Calculated properties

At the PET-OMAD-S (machine-learned potential) level, ordered Si₀.₁₂₅Ge₀.₈₇₅ (P4̄m2, No. 115) shows a lowest optical phonon at the zone centre (negative if imaginary) of 67.65 cm⁻¹.
Experiment gives Sc2Sb (P4/nmm) a volume of 23.09 Å³/atom (293 K, diffraction). According to BEEF-vdW, Sc₂Sb (P4/nmm, No. 129) has a volume of 23 Å³ per atom.
At the CAM-B3LYP level, Cd3Zn3S2Te4 (P3m1) (+3.38% shear strain between [1-100] and [0001]) shows a theoretical band gap of 3.4 eV.
According to r²SCAN, ordered Ge₀.₈Sn₀.₂Se₀.₆Te₀.₄ (R3m, No. 160) (remark: without LO-TO splitting) has a highest zone-center phonon frequency of 195 cm⁻¹.
At the LDA level, Sn₃Ge₃Se₃STe₂ (Cm, No. 8) (remark: doubtful: it includes the strain energy of another functional's geometry) shows a formation energy of -0.3 eV per atom.
According to PBEsol, LaRu₂GeP (I4mm, No. 107) (+1% (001) biaxial strain) has a density of states within about 0.2 eV of the Fermi level of 0.433 states/eV per atom, an energy relative to the unstrained cell of 3.204 meV/atom and a mean in-plane stress, positive in tension of 3.053 GPa.
At the optB88-vdW level, AuSb (I4/mmm, No. 139) shows a density of states within about 0.2 eV of the Fermi level of 0.541 states/eV per atom and a mean Fermi velocity of 10.05 10⁵ m/s.
At the PBEsol level, ordered Hf₀.₂₅Ti₀.₇₅RhAs (P4̄3m, No. 215) shows a hole mass (harmonic mean over directions) of 0.511 m_e, a shear modulus (Hill average) of 60.33 GPa, a Young's modulus (Hill average) of 161.9 GPa, a highest zone-centre vibration of the computed cell of 280.2 cm⁻¹, an energy of mixing from TiRhAs and HfRhAs in the F-43m structure of 7.133 meV/atom and a Poisson's ratio (Hill average) of 0.342.